First-principles data

| formula | symmetry | system | functional | remark | calculated E$_{gap}$ [eV] | experiment |
|---|---|---|---|---|---|---|
| ZrSnPtS6 | P3m1 | - | r2SCAN+rVV10 | - | 0.8 | - |
| Bi2Se3 | P-3m1 | - | r2SCAN0 | - | 1.6 | Bi2Se3 (R-3m): band gap 0.3 eV (298 K) |
| YLuAg4O8 | I-4 | - | optPBE-vdW | - | 0.0 | - |
| Sc2Ni9Ga | P4/mmm | +1.2% biaxial strain in the (001) plane | r2SCAN | - | 0.0 | - |
| rhombohedral Gd1 Se2 Tl1 | R$\bar{3}$m, no. 166 | - | WC | - | 0.3 | - |
| hexagonal Fe1 Mg5 Y3 | P$\bar{6}$2m, no. 189 | on the lattice of Y3FeIn5 | HSE06 | - | 0.0 | - |
| orthorhombic Mg1 S6 Zn5 | C222, no. 21 | on the lattice of MgCd5S6 | r2SCANh | - | 2.6 | - |
| orthorhombic Li2 Na2 Rb3 Te4 Tl1 | Fmm2, no. 42 | - | r2SCAN | - | 2.5 | - |
| rhombohedral ordered Hg$_{0.5}$Zn$_{0.5}$O | R$\bar{3}$m, no. 166 | -2.4% biaxial strain in the (10-10) plane | DD-r2SCANH | doubtful: a label or description may not fit the structure that was computed | 2.9 | - |
| trigonal Br1 Ca1 O6 Rh1 | P312, no. 149 | - | EV93 | - | 0.8 | - |
| hexagonal Au1 C2 Ge1 W4 | P$\bar{6}$m2, no. 187 | on the lattice of Cr4AuGeC2 | LDA | - | 0.0 | - |
| tetragonal Pb3 Pd1 Sr1 | I4mm, no. 107 | on the lattice of SrPdSn3 | PBEsol | - | 0.0 | - |
| monoclinic silicon | C2/m, no. 12 | +1.2% biaxial strain in the (010) plane | GW (G0W0@PBE) | - | 0.9 | unstrained Si (diamond, Fd-3m): band gap 1.11 eV (298 K) |
| cubic O12 Re1 U3 | Im$\bar{3}$m, no. 229 | - | LDA+U | doubtful | 0.0 | - |
| hexagonal tungsten trioxide | P6/mmm, no. 191 | +1% biaxial strain in the (11-20) plane | DD-RSH-CAM | - | 1.9 | WO3 (P6/mmm): band gap 2.81 eV (nanostructure, UV-vis diffuse reflectance) |
| tetragonal Ba2 Hf1 O4 | I4/mmm, no. 139 | at 15 GPa | GLLB-SC | - | 6.2 | - |